First-principles data

| Crystal | Space group | Theory | Calculated electronic band gap [eV] | observed |
|---|---|---|---|---|
| PdTe2 | P-3m1 | HSE06+D3(BJ) | 0.00 | band gap = 0 eV (a metal, no gap) |
| ZrNi2Ge2 | I4/mmm, no. 139 | PBEsol | 0.00 | - |